HfYB4 in Pmmm was studied in HSE06, where its volume equals 10.9 Å³ per atom. InGeTe in R-3m was studied in LDA, where its volume equals 30.0 Å³ per atom. Within PET-OMAD-S (machine-learned potential), ordered Sn0.25Ge0.75Se0.25Te0.75 in R3m is found to have a volume of 26.0 Å³ per atom. Within HSEsol, rutile VO2 is found to have a volume of 9.5 Å³ per atom. Experimentally, it has a volume of 9.77 Å³/atom (diffraction).